Computed values

crystal & space group & system & experimental value & functional & remark & formation energy per atom [eV per atom] \\
\hline
orthorhombic VWS3Te & Pmn2_1, no. 31 & - & - & optB88-vdW & doubtful: it includes the strain energy of another functional's geometry & -0.78 \\
TiSiO$_{4}$ & C2/m & - & - & r²SCAN & - & -3.02 \\
GaScAl$_{2}$B$_{2}$N$_{6}$ & Cm & - & - & PET-OMAD-S (machine-learned potential) & - & -1.01 \\
In$_{6}$PAs$_{3}$Sb$_{2}$ & P3m1 & - & - & GGA-PBEsol & doubtful: it includes the strain energy of another functional's geometry & -0.02 \\
In$_{3}$AlO$_{6}$ & R3 & - & - & SevenNet-0 (machine-learned potential) & - & -1.91 \\
zinc-blende SnGe & - & - & - & GGA-PBEsol & - & 0.03 \\
CaAl$_{2}$PbSi & P3m1 & - & - & DFT-LDA & doubtful: it includes the strain energy of another functional's geometry & -0.20 \\
Li$_{2}$TaNbO$_{6}$ & C2 & - & - & MACE-MPA-0 (machine-learned potential) & - & -2.71 \\
Ni$_{3}$Ga$_{2}$Sb$_{2}$ & C2/m & - & - & MACE-MPA-0 (machine-learned potential) & - & -0.23 \\
BiSb$_{3}$Te$_{6}$ & Pm & - & - & r²SCAN & doubtful: it includes the strain energy of another functional's geometry & -0.15 \\
LuAlO$_{3}$ & R-3c & - & - & SCAN & - & -3.72 \\
Tl2GeCl3I3 & R3m & - & - & DFT-LDA & - & -0.84 \\
Ta2PdSe6 & C2/m & sheet, 1 layer & - & DFT-LDA & doubtful: it includes the strain energy of another functional's geometry & -0.58 \\
TiNbRu$_{4}$Al$_{2}$ & R-3m & - & - & GGA-PBE & doubtful: it includes the strain energy of another functional's geometry & -0.68 \\
Pt2GeSi & Pmc21 & - & - & DFT-LDA & doubtful: it includes the strain energy of another functional's geometry & -0.57 \\
VSnS$_{4}$ & C2/m & - & - & SevenNet-l3i5 (machine-learned potential) & doubtful: it includes the strain energy of another functional's geometry & -0.52 \\
HfSnSi$_{2}$O$_{8}$ & Fmm2 & - & - & GGA-PBEsol & - & -2.55 \\
HgMg$_{5}$S$_{4}$Se$_{2}$ & Cm & - & - & PET-OMAD-S (machine-learned potential) & - & -1.16 \\
HfPt3Se8 & P2/m & sheet, 1 layer & - & SevenNet-0 (machine-learned potential) & doubtful: it includes the strain energy of another functional's geometry & -0.61 \\
Pt$_{3}$PdSi$_{4}$ & P2$_{1}$/m & - & - & SevenNet-0 (machine-learned potential) & - & -0.65 \\
Al2ZrO5 & Cmcm & - & - & MACE-MPA-0 (machine-learned potential) & - & -3.24 \\
SnSb2Te4 & R-3m & - & formation enthalpy -140.4 kJ/mol (298 K, EMF) & DFT-LDA & - & -0.16 \\
Ta$_{2}$Nb$_{2}$AsP$_{3}$ & Cm & - & - & MS2 & doubtful: it includes the strain energy of another functional's geometry & -0.90 \\
Sn$_{2}$Ge$_{4}$Te$_{3}$Se$_{3}$ & Cm & - & - & r²SCAN & doubtful: it includes the strain energy of another functional's geometry & -0.15 \\
CdI2-type MgI$_{2}$ & - & free-standing 2D crystal, 1 layer & - & PET-OMAD-S (machine-learned potential) & doubtful: it includes the strain energy of another functional's geometry & -1.23 \\
Bi$_{2}$O$_{2}$Se & I4/mmm & - & formation enthalpy -437.7 kJ/mol (298 K, temperature dependence of measured decomposition pressure) & WC & doubtful: it includes the strain energy of another functional's geometry & -1.02 \\
GeSiO$_{4}$ & C222$_{1}$ & - & - & SCAN & doubtful: it includes the strain energy of another functional's geometry & -2.38 \\
AgCuNiSn & Pm & - & - & GGA-PBE & doubtful: it includes the strain energy of another functional's geometry & 0.14 \\
Ga$_{8}$Te$_{4}$Se$_{3}$S & P3m1 & - & - & PBE+D3(BJ) & - & -0.41 \\
rock-salt CsI & - & - & CsI (Pm-3m): formation enthalpy -337 kJ/mol, or -1.75 eV/atom (298 K) & PET-OMAD-S (machine-learned potential) & - & -1.67 \\
K3Na3Sb2O8 & P2 & - & - & PW91 & doubtful: it includes the strain energy of another functional's geometry & -1.58 \\
CdMgZn$_{2}$S$_{3}$Se & Cm & - & - & r²SCAN & - & -1.05 \\